| crystal | space group | case | functional | volume per atom [Å³ per atom] | experiment |
|---|---|---|---|---|---|
| K2Mg3GeP4 | No. 21 | - | DFT (PBEsol) | 24 | - |
| In2AlNP2 | No. 119 | - | r2SCAN meta-GGA | 20 | - |
| Nb6NiPt | No. 200 | - | PET-OMat-S (machine-learned potential) | 17 | - |
| Zr2Pt2SnSi | No. 160 | - | DFT (PBEsol) | 20 | - |
| CuNiH3 | Pm-3m | - | r2SCAN meta-GGA | 7 | - |
| stannite Cu2MnGeSe4 | - | - | DFT (PBEsol) | 22 | - |
| ZrS (zirconium monosulfide) | No. 189 | - | DFT-LDA | 19 | ZrS (P4/nmm): volume 19.88 Å³/atom (diffraction) |
| TlRbBi2S4 | No. 5 | - | HSE06 hybrid DFT | 33 | - |
| Ba2CdBi2 | No. 36 | - | r2SCAN meta-GGA | 40 | - |
| ordered Cd0.4Hg0.6Te | No. 119 | - | SevenNet-l3i5 (machine-learned potential) | 37 | - |
| Zr2TaNbGe2 | No. 71 | (001) in-plane biaxial strain of -3% | PET-OMat-S (machine-learned potential) | 18 | - |
| ZrPdSn | No. 216 | - | SCAN0 | 21 | volume 21.05 Å³/atom (diffraction) |